First-principles data

Hf4N in Pm-3m | PBEsol (remark: without LO-TO splitting) | highest optical phonon frequency at Γ: 507 1/cm
triclinic Ag2CdZn3AlGaS8 in P1, no. 1 | r2SCAN (remark: without LO-TO splitting) | highest optical phonon frequency at Γ: 442 1/cm
tetragonal Cs2MgH4 in I4/mmm, no. 139 | SevenNet-l3i5+D3(BJ) (machine-learned potential) (remark: without LO-TO splitting) | highest optical phonon frequency at Γ: 1040 1/cm
zinc-blende CdTe in F-43m, +1.5% shear strain between [001] and [110] | HSE06 (remark: without LO-TO splitting) | highest optical phonon frequency at Γ: 137 1/cm; vs experiment: unstrained CdTe (F-43m): highest zone-centre phonon 141 cm⁻¹ (Raman scattering)
tetragonal WPd3 in I4/mmm, no. 139, +2% uniaxial strain along [110] | PBEsol (remark: without LO-TO splitting) | highest optical phonon frequency at Γ: 233 1/cm
KAsF4 in C2, +1.5% biaxial strain in the (001) plane, other dimensions held | PBEsol (remark: without LO-TO splitting) | highest optical phonon frequency at Γ: 591 1/cm
trigonal Ti3WAl2 in P-3m1, no. 164 | PET-MAD-S 1.6 (machine-learned potential) (remark: without LO-TO splitting) | highest optical phonon frequency at Γ: 374 1/cm
cubic AgCu in Pm-3m, no. 221 | PBEsol (remark: without LO-TO splitting) | highest optical phonon frequency at Γ: 200 1/cm
triclinic Cu2Hg2Sc2TeS5 in P1, no. 1 | PBEsol (remark: without LO-TO splitting) | highest optical phonon frequency at Γ: 357 1/cm
trigonal Zr3SeTe5 in P3m1, no. 156, -1.6% biaxial strain in the (0001) plane | r²SCAN+D3(BJ) (remark: without LO-TO splitting) | highest optical phonon frequency at Γ: 241 1/cm
CdHg5S4Te2 in P3m1, +2% uniaxial strain along [11-20] | r2SCAN (remark: without LO-TO splitting) | highest optical phonon frequency at Γ: 272 1/cm
In3AlN3Sb in P3m1, on the lattice of In3AlN3As | PBEsol (remark: without LO-TO splitting) | highest optical phonon frequency at Γ: 742 1/cm
rhombohedral KScIn2Br6 in R3, no. 146 | HSE06 (remark: without LO-TO splitting) | highest optical phonon frequency at Γ: 226 1/cm
anti-NiAs-type NbN, -0.8% uniaxial strain along [0001] | r2SCAN (remark: without LO-TO splitting) | highest optical phonon frequency at Γ: 673 1/cm
trigonal InAl2P3 in P3m1, no. 156, at 2 GPa | PBEsol (remark: without LO-TO splitting) | highest optical phonon frequency at Γ: 449 1/cm
rock-salt PbSe in Fm-3m, +4.5% shear strain between [110] and [001] | LDA (remark: without LO-TO splitting) | highest optical phonon frequency at Γ: 71 1/cm; vs experiment: unstrained PbSe (Fm-3m): zone-centre TO phonon 44 cm⁻¹ (300 K)